DFT results

Ba4CeMn3O12 (space group R-3m) by HSE (remark: not the ground state) → theoretical widest band gap in the vicinity of the Fermi level 3.518 eV, theoretical E_LUMO − E_HOMO 3.518 eV, maximum site-projected spin moment 2.587 μB
HfSn2SiO8 (space group I-4m2), Ge_Si, 1-in-4 replacement by GGA-PBEsol → theoretical widest band gap in the vicinity of the Fermi level 2.301 eV, theoretical E_LUMO − E_HOMO 2.301 eV
ferropseudobrookite (FeTi2O5), neutral v_O (next to 2 Fe and 2 Ti), 48-atom host supercell by HSE (remark: doubtful) → theoretical widest band gap in the vicinity of the Fermi level 1.437 eV
β-TeO3, Al_Te, 1-in-8 replacement by HSE → theoretical widest band gap in the vicinity of the Fermi level 1.431 eV, theoretical E_LUMO − E_HOMO 0.000 eV, net spin magnetic moment per cell 3 μB, maximum site-projected spin moment 0.445 μB; vs experiment: undoped TeO3 (VF3-type rhombohedral (phase I, beta-TeO3), R-3c): band gap 3.25 eV (powder)
Sc3PdAg3O8 (space group C2/m) by PBE0 → theoretical widest band gap in the vicinity of the Fermi level 2.967 eV, theoretical E_LUMO − E_HOMO 2.967 eV
RbNa2Au3Bi2 (space group R-3m) by HSE → theoretical widest band gap in the vicinity of the Fermi level 0.447 eV, theoretical E_LUMO − E_HOMO 0.447 eV
Ca3MnNiO6 (space group R-3c), neutral Mn-on-Ni antisite, 44-atom cell by r²SCAN-L (remark: not the ground state; doubtful) → theoretical widest band gap in the vicinity of the Fermi level 1.041 eV
Mg2ZrO4 (space group C2/m), neutral Mg vacancy, 42-atom cell by HISS → theoretical widest band gap in the vicinity of the Fermi level 3.247 eV, theoretical E_LUMO − E_HOMO 2.984 eV, net spin magnetic moment per cell 2 μB, maximum site-projected spin moment 0.746 μB
K2NaAg3C6N6 (space group P-31m) by HSE → theoretical widest band gap in the vicinity of the Fermi level 3.993 eV, theoretical E_LUMO − E_HOMO 3.993 eV
Ga4Al3As7 (space group C2), neutral v_As (site 4 of 4), 56-atom host supercell by GGA-PBEsol → theoretical widest band gap in the vicinity of the Fermi level 0.445 eV, theoretical E_LUMO − E_HOMO 0.000 eV
CsPH (space group P1), K substituting for Cs (10-fold site), 1 in 12 by SG4 → theoretical widest band gap in the vicinity of the Fermi level 2.082 eV, theoretical E_LUMO − E_HOMO 2.082 eV
KCdSbCl6 (space group P312), neutral H interstitial, 27-atom cell by N12-SX → theoretical widest band gap in the vicinity of the Fermi level 2.030 eV, theoretical E_LUMO − E_HOMO 2.030 eV, net spin magnetic moment per cell 1 μB, maximum site-projected spin moment 0.623 μB
In2Ga2AlN5 (space group Cm), Si_N (next to 2 Ga and 2 In), 1-in-25 replacement by HSE → theoretical widest band gap in the vicinity of the Fermi level 0.999 eV, theoretical E_LUMO − E_HOMO 0.999 eV, net spin magnetic moment per cell 1 μB, maximum site-projected spin moment 0.214 μB
Bi2O2Te (space group I4/mmm), Pt substituting for Bi, 1 in 10 by r²SCAN → theoretical widest band gap in the vicinity of the Fermi level 1.134 eV, theoretical E_LUMO − E_HOMO 0.000 eV
Pb2AlTaO6 (space group R-3), neutral v_O, 40-atom host supercell by HSE (remark: doubtful) → theoretical widest band gap in the vicinity of the Fermi level 1.619 eV
chalcopyrite ZnSnAs2, S_As, 1-in-16 replacement by HSE → theoretical widest band gap in the vicinity of the Fermi level 0.522 eV, theoretical E_LUMO − E_HOMO 0.000 eV; vs experiment: undoped ZnSnAs2 (I-42d): band gap 0.65 eV